Calculated properties

Formula & Space group & lab value & Method & E_f [eV atom⁻¹] \\
\hline
orthorhombic perovskite SrHfO3 & Pnma & formation enthalpy = -426.26 kcal/mol (298 K) & DFT (r2SCAN) & -3.65 \\
B2 ZrCo & Pm-3m & formation enthalpy = -71.6 kJ/mol, or -0.371 eV/atom (298 K, direct synthesis calorimetry) & DFT-PBEsol & -0.30 \\
NdCrAsO & P4/nmm & - & DFT (r2SCAN) & -1.97 \\
MnFe6PtN2 & P4/mmm & - & DFT-PBE & -0.13 \\
Cr3O2 & Cccm & - & DFT (r2SCAN) & -1.18 \\
Li2HfO3 & C2/m & Li2HfO3 (monoclinic, C2/c): formation enthalpy = -1774 kJ/mol (298 K) & DFT (r2SCAN) & -2.97 \\
Ba3Al2F12 & P-4m2 & - & DFT (r2SCAN) & -4.04 \\
Co2TaAl & Fm-3m & - & DFT (r2SCAN) & -0.50 \\
MnP & Fm-3m & MnP (CoP type): formation enthalpy = -23 kcal/mol (298 K) & DFT (r2SCAN) & -0.46 \\
α-Cr2O3 & - & formation enthalpy = -1135 kJ/mol (eskolaite, 298 K) & r2SCAN+U & -2.38 \\
LaCo8Br & P-3 & - & DFT (r2SCAN) & -0.20 \\
cubic SrMnO3 & - & - & DFT (r2SCAN) & -2.59 \\
YMnAsO & I4mm & - & r2SCAN+rVV10 & -2.13 \\
BaLaFe2O5 & P4/mmm & - & r2SCAN+U & -2.58 \\
La2Cu3Ni2O8 & I4/mmm & - & DFT (r2SCAN) & -1.76 \\
BaSr2GaO4F & I4/mcm & - & DFT (r2SCAN) & -3.05 \\